| crystal | symmetry | system | method | remark | result | measured |
|---|---|---|---|---|---|---|
| cubic perovskite TaKO3 | - | (001) plane strained biaxially by -3% | DFT (PBE) | - | calculated band gap 2.17 eV | unstrained TaKO3 (Pm-3m): band gap 3.5 eV (powder, diffuse reflectance) |
| Al3In3Ag2Co2 | Pm | -4.5% (001) biaxial strain, out-of-plane dimension fixed | DFT (PBEsol) | - | mean distance to the nearest neighbour 2.437 Å; shortest distance from Al to its first shell of neighbours 2.302 Å; longest distance from Al to its first shell of neighbours 2.989 Å | - |
| CuAu-ordered Ga2SbAs | - | - | AM05 | without LO-TO splitting | highest zone-center phonon frequency 233 cm-1 | - |
| VN | P-6m2 | on the lattice of TaN | r2SCAN meta-GGA | - | density of states at the Fermi level 0.122 states/eV per atom | - |
| SnSiGe2 | P3m1 | - | MACE-MPA-0 (machine-learned potential) | - | volume 25.4 Å³/atom | - |
| CdMg3Ge4O8 | Pm | - | DFT-LDA | doubtful: it includes the strain energy of another functional's geometry | formation energy -1.70 eV/atom | - |
| 1T-SnS2 | - | (0001) plane strained biaxially by -1.6% | HSE06@PBE | - | calculated band gap 2.15 eV | SnS2 (P-3m1): band gap 2.28 eV (single crystal, p-type, halogen-free vapor transport, 5% excess sulfur) |
| In3La | Pm-3m | - | DFT (PBEsol) | - | volume 26.2 Å³/atom | - |
| FeTiSr2O6 | Fm-3m | uniaxially strained by +3% along [110], zero transverse strain | SCAN | doubtful: the run may have ended in a false, metastable or unconverged electronic or spin state | density of states within about 0.2 eV of the Fermi level 0.323 states/eV per atom; spin polarisation near the Fermi level -14.84 %; largest spin moment on one atom 2.413 μB | - |
| AuCu2Ag | P3m1 | - | MACE-MPA-0 (machine-learned potential) | without LO-TO splitting | highest zone-center phonon frequency 213 cm-1 | - |
| MoW4NbC6 | P-6m2 | - | PET-MAD-S 1.6 (machine-learned potential) | - | shear modulus (Hill average) 208.8 GPa; Young's modulus (Hill average) 511.6 GPa; elastic constant C11 575.4 GPa; elastic constant C12 171.1 GPa; elastic constant C13 150.0 GPa; elastic constant C33 703.8 GPa | - |
| half-Heusler PtTiGe | F-43m | uniaxially strained by +0.8% along [001] | DFT (PBE) | without LO-TO splitting | highest zone-center phonon frequency 236 cm-1 | - |
| FeLiS2O8 | C2/m | - | DFT (PBEsol) | - | formation energy -1.56 eV/atom | - |
| Cd6S3Se2Te | Cm | uniaxially strained by -0.5% along [001] | Stillinger-Weber (force field) | - | energy relative to the unstrained cell 0.163 meV/atom; uniaxial stress, positive in tension -0.391 GPa | - |
| hexagonal graphite (C) | - | - | optB86b-vdW | - | volume 8.7 Å³/atom | volume 8.82 Å³/atom (diffraction) |
| Sb2O3 | Pccn | (010) plane strained biaxially by +0.5% | DFT (PBEsol) | - | hole mass (harmonic mean over directions) 0.848 m_e; energy relative to the unstrained cell 0.152 meV/atom; mean in-plane stress, positive in tension 0.384 GPa | - |
| PbBaOS | R3m | uniaxially strained by -2% along [0001] | RPBE | - | volume 25.8 Å³/atom | - |
| AlGa3AsSb3 | P3m1 | +2% (10-10) biaxial strain, out-of-plane dimension fixed | DFT (PBE) | - | mean distance to the nearest neighbour 2.642 Å; shortest distance from Sb to its first shell of neighbours 2.684 Å; longest distance from Sb to its first shell of neighbours 2.755 Å | - |
| Mo3WS8 | Pmm2 | sheared by +1.8% between the [100] and [010] axes | PBE+D3(BJ) | - | lowest optical phonon at the zone centre (negative if imaginary) 32.78 cm⁻¹; mean electronic relative permittivity 12.47; long-wavelength refractive index (mean over directions) 3.531 | - |
| PbCdNiFe | P4mm | - | DFT-LDA | - | density of states within about 0.2 eV of the Fermi level 0.950 states/eV per atom; mean Fermi velocity 2.656 10⁵ m/s; spin polarisation near the Fermi level -62.73 %; largest spin moment on one atom 2.729 μB | - |
| Tl5Sb4Bi | I-4m2 | - | DFT-LDA | - | formation energy 0.19 eV/atom | - |
| ZrWC2 | Pmm2 | -1% uniaxial strain along [001] | r2SCAN meta-GGA | - | lattice constant a 2.874 Å; lattice constant b 3.081 Å; lattice constant c 5.339 Å; density 10.51 g/cm³; mean distance to the nearest neighbour 2.220 Å; shortest distance from Zr to its first shell of neighbours 2.332 Å | - |
| AlInO3 | R-3 | - | SCAN | - | calculated band gap 2.95 eV | - |
| TlMgLi2 | Fm-3m | - | DFT (PBEsol) | - | volume 18.5 Å³/atom | volume 19.68 Å³/atom (diffraction) |
| NiVGe2Si2 | F222 | - | r2SCAN meta-GGA | doubtful: it includes the strain energy of another functional's geometry | formation energy 0.10 eV/atom | - |
| ZrAlCN | P4/mmm | (001) plane strained biaxially by -0.75% | DFT (PBEsol) | - | lowest optical phonon at the zone centre (negative if imaginary) 51.66 cm⁻¹ | - |
| Ba4Y2ScAlSe10 | Cm | - | DFT (PBEsol) | - | hole mass (harmonic mean over directions) 0.437 m_e | - |
| Pb3Zn | P63/mmc | - | MACE-MPA-0 (machine-learned potential) | - | volume 28.5 Å³/atom | - |
| Al2CS | R3m | -1% biaxial strain in the (0001) plane | DFT-LDA | - | calculated band gap 0.79 eV | - |
| SiGe7 | Pmm2 | (001) plane strained biaxially by +1% | DFT-LDA | - | volume 22.5 Å³/atom | - |
| CrCuO2 | C2/m | - | DFT (PBEsol) | doubtful | hole mass (harmonic mean over directions) 2.578 m_e | - |
| 4H-SiC | - | +4.5% (0001) biaxial strain, out-of-plane dimension fixed | GFN1-xTB (tight binding) | - | energy relative to the unstrained cell 67.38 meV/atom; mean in-plane stress, positive in tension 19.26 GPa | - |